Computed values

Zr2Co2Si (space group Cmmm) was studied in r²SCAN, where its max. atomic-sphere spin moment m_s equals 1.03 μ_B. TiAuF6 (space group C2/m) was studied in r2SCAN+U+rVV10, where its max. atomic-sphere spin moment m_s equals 0.61 μ_B. LiMnP2S6 (space group C2/c) was studied in r2SCAN+rVV10, where its max. atomic-sphere spin moment m_s equals 3.69 μ_B. Within r²SCAN, RhBiCaO6 (space group P-31c) is found to have a max. atomic-sphere spin moment m_s of 0.87 μ_B. NiInB2O6 (space group P-1) was studied in r2SCAN+U, where its max. atomic-sphere spin moment m_s equals 1.12 μ_B. Within r2SCAN+U, CoZnCs2O4 (space group Fddd) is found to have a max. atomic-sphere spin moment m_s of 2.96 μ_B. Co3TeO6 (space group C2/c) was studied in r2SCAN+U, where its max. atomic-sphere spin moment m_s equals 2.59 μ_B and its energy of the lowest competing magnetic order relative to the lowest altermagnetic order equals -2.1 meV per magnetic atom. When Co3TeO6 (R3) is measured, the ordered moment is 2.87 μB (for Co, 1.5 K, neutron powder diffraction). MnRb3Cl5 (space group I4/mcm) was studied in r2SCAN+U+rVV10, where its max. atomic-sphere spin moment m_s equals 4.30 μ_B. Within r²SCAN, RuAlSr4O8 (space group Cmmm) is found to have a max. atomic-sphere spin moment m_s of 1.48 μ_B. V3Na5F14 (space group Cccm) was studied in r2SCAN+U, where its max. atomic-sphere spin moment m_s equals 1.52 μ_B, its mean spin-splitting energy over the uppermost 1 eV of the occupied bands equals 0.020 eV, its average spin splitting within 1 eV above the conduction band minimum equals 0.008 eV and its energy of the lowest competing magnetic order relative to the lowest altermagnetic order equals 0.0 meV per magnetic atom. Within r²SCAN, Fe2BaSe4 (space group I4/m) is found to have a max. atomic-sphere spin moment m_s of 3.27 μ_B. Experiment gives it an ordered moment of 2.09 μB (for Fe, 2 K, neutron powder diffraction). Within r2SCAN+U, WSnF5 (space group C2/c) is found to have a max. atomic-sphere spin moment m_s of 1.51 μ_B and an energy of the lowest competing magnetic order relative to the lowest altermagnetic order of -0.6 meV per magnetic atom. Within r2SCAN+rVV10, AlGaMnSe4 (space group I-4) is found to have a max. atomic-sphere spin moment m_s of 4.29 μ_B. OsScO4 (space group P21/c) was studied in r²SCAN, where its max. atomic-sphere spin moment m_s equals 1.18 μ_B and its energy of the lowest competing magnetic order relative to the lowest altermagnetic order equals -13 meV per magnetic atom. SrCrF5 (space group C2/c) was studied in r2SCAN+U, where its max. atomic-sphere spin moment m_s equals 2.37 μ_B, its mean spin-splitting energy over the uppermost 1 eV of the occupied bands equals 0.011 eV, its average spin splitting within 1 eV above the conduction band minimum equals 0.002 eV and its energy of the lowest competing magnetic order relative to the lowest altermagnetic order equals 0.0 meV per magnetic atom. IrAgO3 (space group P-1) was studied in r²SCAN, where its max. atomic-sphere spin moment m_s equals 0.57 μ_B. Within r²SCAN, Pd8Mn2Ta (space group C2/m) is found to have a max. atomic-sphere spin moment m_s of 4.14 μ_B. Within r2SCAN+U, FeCaBaF7 (space group P2/c) is found to have a max. atomic-sphere spin moment m_s of 4.02 μ_B and an energy of the lowest competing magnetic order relative to the lowest altermagnetic order of -1.2 meV per magnetic atom. Within r²SCAN, NiGd6Si2S14 (space group P3) is found to have a max. atomic-sphere spin moment m_s of 6.97 μ_B. Within r²SCAN, Sn2IrEu (space group Cmcm) is found to have a max. atomic-sphere spin moment m_s of 6.77 μ_B. Al2Fe3V (space group Cmmm) was studied in r²SCAN, where its max. atomic-sphere spin moment m_s equals 1.73 μ_B. CrCmO3 (space group Pnma) was studied in r2SCAN+U, where its max. atomic-sphere spin moment m_s equals 6.38 μ_B, its mean spin-splitting energy over the uppermost 1 eV of the occupied bands equals 0.016 eV, its average spin splitting within 1 eV above the conduction band minimum equals 0.012 eV and its energy of the lowest competing magnetic order relative to the lowest altermagnetic order equals 2.5 meV per magnetic atom. Within r²SCAN, FeGe2 (space group Fm-3m) is found to have a max. atomic-sphere spin moment m_s of 2.26 μ_B. Experimentally, FeGe2 (I4/mcm) has an ordered moment of 1.2 μB (for Fe). VSrGe3 (space group P63/mmc) was studied in r²SCAN, where its max. atomic-sphere spin moment m_s equals 0.80 μ_B and its energy of the lowest competing magnetic order relative to the lowest altermagnetic order equals -2.9 meV per magnetic atom.